Computed values

formula; space group; case; experiment; method; result
Sr2Nb2O7; P21; -; -; r2SCAN; formation energy per atom -3.20 eV atom⁻¹
Cs2Pd2RhSe4; Fmmm; -; -; HSE06; "calculated direct gap E_g^dir 1.57 eV; mass density 5.50 g/cc; decomposition energy (negative if stable) 23 meV atom⁻¹"
Cu2HgSiTeS3; Cm; -; -; r2SCAN; formation energy per atom -0.38 eV atom⁻¹
Ba3SiO5; I4/mcm; -; volume 16.62 Å³/atom (diffraction); r2SCAN; volume 16.7 Å3/atom
(121) HoAlO3 surface; Pnma; -; -; r2SCAN+U; γ_surf 1.72 J m-2
SiP; P63/mmc; -; SiP (Cmc21): density 2.4 g/cm³ (powder); r2SCAN+rVV10; "mass density 2.38 g/cc; decomposition energy (negative if stable) -39 meV atom⁻¹; E_coh per atom 4.35 eV atom⁻¹"
Na2ZrBr6; R-3; -; -; r2SCAN+rVV10; "G 8 GPa; E-modulus 21 GPa"
(110) BaAu3Sb surface; Cmcm; -; -; r2SCAN; γ_surf 0.39 J m-2
Ba2SeO5; Pnma; -; -; r2SCAN; volume 15.6 Å3/atom
SrReO4; Pbcn; double counting: following, bands: r2scan, kelvin: 600; -; r2SCAN+DMFT at 600 K, paramagnetic; "long-time local moment from DMFT 0.77 μB; DMFT local moment μ_loc (instantaneous) 1.656 μB"
HfNb5C6; C2/m; -; -; r2SCAN; net spin moment 0.00 μB per atom
K2MnV2O7; P-421m; -; -; r2SCAN+U; "mass density 2.81 g/cc; decomposition energy (negative if stable) -13 meV atom⁻¹"